Calculated properties

## CdBi2S4 (space group C2/m)
HSE results
computed direct band gap: 2.335 eV
harmonic mean of the directional hole effective masses: 0.804 m0

## massicot (PbO), at p = 1 GPa
HSE06+D3 results
computed direct band gap: 3.310 eV
expt.: PbO (P4/nmm) at ambient pressure: smallest direct gap = 2.84 eV (300 K, optical absorption)

## CdGeTeO₆ (space group P312)
MN15 results
computed direct band gap: 6.286 eV

## RbSeO₂F (space group P2₁/m)
HSE results
computed direct band gap: 5.219 eV
harmonic mean of the directional hole effective masses: 3.656 m0

## NaCu₂SbS₄ (space group I-42m), cell parameters taken from AgCu₂SbS₄
HSE results
computed direct band gap: 1.344 eV

## C7H6N4S (space group P-1), at 1.5 GPa
r2SCAN+D4 results
computed direct band gap: 2.105 eV

## C₁₂H₉NOS₂ (space group P2₁/c), at p = 2 GPa
rVV10 results
remark: doubtful: the cell isn't fully relaxed
computed direct band gap: 2.305 eV

## ordered Ga₀.₂₅In₀.₂₅Al₀.₅N (space group C2/m)
GLLB-SC results
computed direct band gap: 4.083 eV

## palmierite-type Sr₃V₂O₈
LAK results
computed direct band gap: 4.503 eV
expt.: band gap = 3.75 eV (powder, UV-vis diffuse reflectance)

## MgHg2Zn3Te6 (space group P3m1), -3.6% biaxial strain in the (10-10) plane
HSE results
computed direct band gap: 1.113 eV
harmonic mean of the directional hole effective masses: 0.260 m0
elastic strain energy: 20.23 meV per atom
half-trace of the in-plane stress tensor (compression negative): -2.817 GPa

## CsBrCl₂ (space group P6₃/mmc)
HSE results
computed direct band gap: 3.991 eV

## ZrSiC₂ (space group P6₃mc)
SCAN results
computed direct band gap: 0.996 eV

## LaAgSeSO₈ (space group P3m1), -2.4% (0001) biaxial strain
HSE results
computed direct band gap: 5.013 eV
elastic strain energy: 6.344 meV per atom
half-trace of the in-plane stress tensor (compression negative): -2.529 GPa

## Na2PbSiSe4 (space group I-42m)
MGGAC results
computed direct band gap: 2.174 eV

## C12H18As2O5 (space group P1), at 1.5 GPa
CAM-B3LYP results
computed direct band gap: 4.955 eV

## SrZrWO₆ (space group P312)
r²SCAN results
computed direct band gap: 3.969 eV